Simulation summary

GaAl3N4 (P-43m), C substituting for N, 1 in 16 by HSE06 -> calculated widest gap in the density of states around E$_F$ 3.271 eV, calculated HOMO-LUMO gap 0.000 eV, net spin magnetic moment per cell 1 μ_B, maximum spin magnetic moment on a single atom 0.291 μ_B; vs measured: Al0.75Ga0.25N (alloy, wurtzite, P63mc): band gap = 5.25 eV (film, 300 K, deep-UV photoluminescence)
monoclinic Ge$_2$Sn$_3$SiN$_8$ (Pm), $\mathrm{In_{Sn}}$ (site 2 of 3), 1 in 6 by PBEsol -> calculated widest gap in the density of states around E$_F$ 0.971 eV, calculated HOMO-LUMO gap 0.000 eV
hexagonal MoWTe$_4$ (P-6m2), neutral $\mathrm{V_{Te}}$ (next to 3 W), 24-atom cell by rev-vdW-DF2 -> calculated widest gap in the density of states around E$_F$ 0.257 eV, calculated HOMO-LUMO gap 0.257 eV
cubic SrF2 (Fm-3m), S substituting for F, 1 in 16 by r2SCAN -> calculated widest gap in the density of states around E$_F$ 5.120 eV, calculated HOMO-LUMO gap 0.000 eV
trigonal ScGe$_2$SbTe$_5$ (P3m1) by PBE+rVV10L -> calculated widest gap in the density of states around E$_F$ 0.412 eV, calculated HOMO-LUMO gap 0.412 eV
trigonal ZnCdSe$_2$ (P3m1), $\mathrm{As_{Se}}$ (next to 3 Cd and 1 Zn), 1 in 18 by HSE06 (remark: doubtful: the k-mesh, or the interpolation on it, may be too coarse) -> calculated widest gap in the density of states around E$_F$ 0.862 eV; vs measured: undoped ZnCdSe2 (alloy, F-43m): band gap = 2.1 eV (experimental value quoted from Adachi's 2009 compilation)
rhombohedral Ga$_2$InAlO$_6$ (R3), neutral $\mathrm{O_{i}}$, 40-atom cell by HSE06+D3(BJ) -> calculated widest gap in the density of states around E$_F$ 4.064 eV, calculated HOMO-LUMO gap 4.064 eV
Na2PtO3 (Fddd), Ga substituting for Pt, 1 in 4 by PBE (remark: doubtful: the moment doesn't fit the electron count, so bands are partly filled on this k-mesh) -> calculated widest gap in the density of states around E$_F$ 1.625 eV, calculated HOMO-LUMO gap 0.000 eV
triclinic Zn$_{15}$P$_2$S$_{13}$ (P1), far pair by PW91 -> calculated widest gap in the density of states around E$_F$ 1.791 eV, calculated HOMO-LUMO gap 0.000 eV
monoclinic In$_3$Sc$_2$YN$_6$ (Cm) by HSE06+D3(BJ) -> calculated widest gap in the density of states around E$_F$ 2.488 eV, calculated HOMO-LUMO gap 2.488 eV
monoclinic H$_2$CdGeO$_4$ (Pm), neutral $\mathrm{V_{Cd}}$, 32-atom cell by AM05 -> calculated widest gap in the density of states around E$_F$ 2.102 eV, calculated HOMO-LUMO gap 0.000 eV
Al3PAsSb (Cm), neutral P-on-Sb antisite, 36-atom cell by PBE -> calculated widest gap in the density of states around E$_F$ 1.030 eV, calculated HOMO-LUMO gap 1.030 eV
MgPbSeTe (R3m), neutral Te vacancy, 28-atom cell by PBE -> calculated widest gap in the density of states around E$_F$ 0.499 eV, calculated HOMO-LUMO gap 0.499 eV
Si2P2S (Cmc21) by PBE0@PBE -> calculated widest gap in the density of states around E$_F$ 2.666 eV, calculated HOMO-LUMO gap 2.666 eV
monoclinic HgCd$_5$S$_6$ (Pm), neutral $\mathrm{V_{S}}$ (site 4 of 6), 24-atom cell by HSE06@PBE -> calculated widest gap in the density of states around E$_F$ 2.253 eV, calculated HOMO-LUMO gap 2.253 eV
tetragonal ZnMgO$_2$ (P-4m2), $\mathrm{Cu_{Mg}}$, 1 in 8 by LDA -> calculated widest gap in the density of states around E$_F$ 0.906 eV, calculated HOMO-LUMO gap 0.000 eV; vs measured: ZnMgO2 (alloy, P63mc): band gap = 4.5 eV (film)
chalcopyrite magnesium silicon phosphide by PBE0 -> calculated widest gap in the density of states around E$_F$ 2.711 eV, calculated HOMO-LUMO gap 2.711 eV; vs measured: band gap = 2.34 eV (chalcopyrite, UV-vis-NIR transmittance)
trigonal strontium cerate (P3m1), $\mathrm{Sc_{Sr}}$, 1 in 6 by HSE06+D3(BJ) -> calculated widest gap in the density of states around E$_F$ 2.711 eV, calculated HOMO-LUMO gap 0.000 eV, net spin magnetic moment per cell 1 μ_B, maximum spin magnetic moment on a single atom 0.331 μ_B
Cd4SSeTe2 (P3m1), neutral Cd monovacancy (V_Cd) (next to 4 Te), 32-atom cell by PBE -> calculated widest gap in the density of states around E$_F$ 0.252 eV, calculated HOMO-LUMO gap 0.000 eV
rhombohedral LaRbO$_2$ (R-3m) by PBE+D4 -> calculated widest gap in the density of states around E$_F$ 3.372 eV, calculated HOMO-LUMO gap 3.372 eV
monoclinic GaB$_2$As$_3$ (Cm) by HSE06@PBE -> calculated widest gap in the density of states around E$_F$ 1.248 eV, calculated HOMO-LUMO gap 1.248 eV
monoclinic Si$_2$GeO$_6$ (C2), $\mathrm{Sb_{Ge}}$, 1 in 4 by HSE06@PBE -> calculated widest gap in the density of states around E$_F$ 2.322 eV, calculated HOMO-LUMO gap 1.688 eV, net spin magnetic moment per cell 1 μ_B, maximum spin magnetic moment on a single atom 0.216 μ_B
Ge3N4 (I-43d), C substituting for N, 1 in 16 by HSE06@PBE -> calculated widest gap in the density of states around E$_F$ 2.169 eV, calculated HOMO-LUMO gap 2.169 eV, net spin magnetic moment per cell 1 μ_B, maximum spin magnetic moment on a single atom 0.236 μ_B
diamond cubic silicon by HSE06@PBE -> calculated widest gap in the density of states around E$_F$ 1.245 eV, calculated HOMO-LUMO gap 1.245 eV; vs measured: band gap = 1.09 eV (cubic, 300 K)